Calculated properties

Formula & Symmetry & Method & Average volume per atom [Å³ per atom] & lab value \\
\hline
ZrIrAl & Amm2 & r²SCAN & 16.9 & - \\
AcAlIO$_6$ & P312 & r²SCAN & 14.0 & - \\
La$_2$NiGeO$_6$ & C2/m & r²SCAN+U & 11.8 & - \\
Pd$_5$Au$_2$Zn & I4/mmm & r²SCAN & 15.3 & - \\
Co$_3$Ni$_{12}$Ga & P4/mmm & r²SCAN & 10.7 & - \\
Zr$_2$Ir$_2$BiSb & Pm & r²SCAN & 21.7 & - \\
SrScInCl$_6$ & P$\bar{3}$1c & r²SCAN+rVV10 & 30.4 & - \\
CaGaSi & P6$_3$/mmc & r²SCAN & 21.5 & - \\
C$_{12}$H$_{16}$O$_2$ & P2$_1$/c & r²SCAN+rVV10 & 7.7 & - \\
Cs2Mn(SeO4)2·6H2O & P21/c & r²SCAN+U & 12.7 & - \\
Ta$_2$Ni$_9$Al & P4/mmm & r²SCAN & 11.7 & - \\
Zr$_3$Pd$_4$Si$_4$ & Immm & r²SCAN & 16.1 & - \\
TaNbAuC & R3m & r²SCAN & 14.8 & - \\
CaMn$_3$(CO$_3$)$_4$ & R32 & r²SCAN+U & 11.1 & - \\
Ba$_2$Au$_3$Ga$_6$ & P$\bar{6}$2m & r²SCAN & 22.9 & - \\
Rb3(CO3)F & R-3c & r²SCAN & 18.7 & volume = 18.92 Å³/atom (diffraction) \\
C$_{17}$H$_{11}$N$_3$O$_3$ & P2$_1$ & r²SCAN+rVV10 & 9.2 & - \\
WRu$_2$Ir & Cmcm & r²SCAN & 14.2 & - \\
KTlZrTe3 & P21/m & r²SCAN+rVV10 & 33.8 & - \\
BaSrGe$_2$ & Pmc2$_1$ & r²SCAN & 30.8 & - \\
Li2CaThS4 & P2/m & r²SCAN & 21.8 & - \\
Cs3PmHo2S6 & C2/m & r²SCAN+rVV10 & 28.9 & - \\
Fe3PdPt2 & Imma & r²SCAN & 13.8 & - \\
Sc6Ni16Al7 & Fm-3m & r²SCAN & 13.6 & - \\
TbBi & Fm$\bar{3}$m & r²SCAN+rVV10 & 31.1 & volume = 30.96 Å³/atom (diffraction) \\
MgCu$_4$Ag & F$\bar{4}$3m & r²SCAN & 13.7 & - \\
Ag$_7$Au$_2$In$_2$Sn & Imm2 & r²SCAN & 18.8 & - \\
ThCoC$_2$ & Amm2 & r²SCAN & 13.1 & - \\
ZrS$_2$IBr & P$\bar{1}$ & r²SCAN+rVV10 & 28.5 & - \\
RbLiMgS$_2$ & I$\bar{4}$m2 & r²SCAN & 23.4 & - \\
La$_4$AgO$_7$ & C2/m & r²SCAN & 15.8 & - \\
Ba$_4$Pt$_2$Au & I$\bar{4}$2d & r²SCAN & 33.5 & - \\